DFT results

rhombohedral InSbO3 (space group R3m), Ge_{Sb} center, 1 in 7 | PBEsol (remark: doubtful) | theoretical largest energy gap near the Fermi level 1.524 eV
orthorhombic BeZnS2 (space group Pna21), V_{Zn}[0] center, 32-atom cell | HISS | theoretical largest energy gap near the Fermi level 4.310 eV | theoretical E_gap (HOMO-LUMO) 0.206 eV | M_tot per cell 2 μ_B | maximum site-projected spin moment 0.403 μ_B
monoclinic SrSnGeO5 (space group C2/c), In_{Ge} center, 1 in 4 | PBEsol | theoretical largest energy gap near the Fermi level 2.111 eV | theoretical E_gap (HOMO-LUMO) 0.049 eV
rock-salt ScN (space group Fm-3m) | r2SCAN50 | theoretical largest energy gap near the Fermi level 3.550 eV | theoretical E_gap (HOMO-LUMO) 3.550 eV [experiment: band gap = 0.9 eV]
Be2CdZn2Se5 (space group R3m), neutral Se vacancy (next to 4 Zn), 40-atom cell | HSE06 | theoretical largest energy gap near the Fermi level 1.861 eV | theoretical E_gap (HOMO-LUMO) 1.861 eV
monoclinic GeSiN2O (space group Pc), Se_{O} center (next to 1 Ge and 1 Si), 1 in 8 | LDA | theoretical largest energy gap near the Fermi level 2.340 eV | theoretical E_gap (HOMO-LUMO) 2.340 eV
triclinic NaC4N3 (space group P-1), B_{C} center (site 2 of 4), 12.5% B | AK13 (remark: doubtful: the moment doesn't fit the electron count, so bands are partly filled on this k-mesh) | theoretical largest energy gap near the Fermi level 2.982 eV | theoretical E_gap (HOMO-LUMO) 0.000 eV
tetragonal ZnAl2Te4 (space group I-4), Hg_{Zn} center, 1 in 5 | r2SCAN | theoretical largest energy gap near the Fermi level 1.974 eV | theoretical E_gap (HOMO-LUMO) 1.974 eV
Rb3KAu2Sb2 (space group Pm) | LDA | theoretical largest energy gap near the Fermi level 0.924 eV | theoretical E_gap (HOMO-LUMO) 0.924 eV
A-type Gd2O3, Er_{Gd} center, 1 in 12 | PBEsol | theoretical largest energy gap near the Fermi level 1.980 eV | theoretical E_gap (HOMO-LUMO) 0.772 eV [experiment: undoped Gd2O3 (bixbyite, Ia-3): band gap = 5.3 eV]
tetragonal Sr2AlO3H (space group I4mm), V_{H}[0] center, 35-atom cell | HSE06 | theoretical largest energy gap near the Fermi level 2.273 eV | theoretical E_gap (HOMO-LUMO) 1.687 eV | M_tot per cell 1 μ_B | maximum site-projected spin moment 0.038 μ_B
monoclinic Ga2AlAs2Sb (space group Pm) | B3PW91 | theoretical largest energy gap near the Fermi level 1.437 eV | theoretical E_gap (HOMO-LUMO) 1.437 eV
monoclinic Y2C3N6 (space group C2/m), Ge_{N} center (site 3 of 3), 1 in 18 | LDA (remark: doubtful) | theoretical largest energy gap near the Fermi level 0.926 eV
tetragonal RuAl2 (space group I4/mmm), substitutional vanadium impurity at the Al site, 1 in 18 | HSE06 (remark: doubtful: the moment doesn't fit the electron count, so bands are partly filled on this k-mesh) | theoretical largest energy gap near the Fermi level 0.464 eV | theoretical E_gap (HOMO-LUMO) 0.000 eV | M_tot per cell 2.5 μ_B | maximum site-projected spin moment 2.186 μ_B [experiment: undoped RuAl2 (Fddd): band gap = 0.3 eV (polycrystal, 95% dense, Arrhenius fit of resistivity above 500 K)]
rhombohedral Rb2CdSe2O6 (space group R-3m), P_{O} center, 1 in 24 | HSE06 | theoretical largest energy gap near the Fermi level 2.202 eV | theoretical E_gap (HOMO-LUMO) 1.785 eV | M_tot per cell 1 μ_B | maximum site-projected spin moment 0.441 μ_B [experiment: undoped Rb2CdSe2O6 (R-3m): band gap = 4.75 eV (powder, UV-vis diffuse reflectance)]
monoclinic MgCd2ZnO4 (space group Cm), V_{Cd}[0] center (site 4 of 4), 32-atom cell | HSE06 (remark: doubtful) | theoretical largest energy gap near the Fermi level 0.681 eV
monoclinic Cd2Ge2P3As (space group C2), C_{As} center, 1 in 4 | HSE06 | theoretical largest energy gap near the Fermi level 1.420 eV | theoretical E_gap (HOMO-LUMO) 0.000 eV
alpha-Si3N4, Zn_{Si} center (site 1 of 2), 1 in 12 | HSE06 | theoretical largest energy gap near the Fermi level 4.632 eV | theoretical E_gap (HOMO-LUMO) 0.531 eV | M_tot per cell 2 μ_B | maximum site-projected spin moment 0.463 μ_B [experiment: undoped Si3N4 (P31c): optical gap = 5.6 eV (powder, diffuse reflectance edge)]
Cd4S3Te (space group Pm), In substituting for Cd (site 2 of 4), 1 in 16 | HSE06 | theoretical largest energy gap near the Fermi level 0.918 eV | theoretical E_gap (HOMO-LUMO) 0.000 eV
tetragonal Hf3ZrO8 (space group P-42m), Zr_{Hf}[0] center (site 1 of 2), 24-atom cell | HSE06 | theoretical largest energy gap near the Fermi level 6.056 eV | theoretical E_gap (HOMO-LUMO) 6.056 eV
triclinic HfZr3S4Se4 (space group P1), V_{Zr}[0] center (site 3 of 3), 24-atom cell | rVV10 (remark: doubtful: it relaxed to a cell whose proportions differ from the given one's by over 8%) | theoretical largest energy gap near the Fermi level 0.679 eV | theoretical E_gap (HOMO-LUMO) 0.679 eV
BeAg2SnSe4 (space group I-4) | evGW0@r2SCAN | theoretical largest energy gap near the Fermi level 1.277 eV | theoretical E_gap (HOMO-LUMO) 1.277 eV
BaYSe2F (space group P4/mmm), In substituting for Y, 1 in 8 | HSE06 | theoretical largest energy gap near the Fermi level 2.277 eV | theoretical E_gap (HOMO-LUMO) 2.277 eV
monoclinic CaGeP2O8 (space group C2/c), Bi_{Ge} center, 1 in 4 | DD-r2SCANH | theoretical largest energy gap near the Fermi level 3.734 eV | theoretical E_gap (HOMO-LUMO) 2.895 eV | M_tot per cell 1 μ_B | maximum site-projected spin moment 0.201 μ_B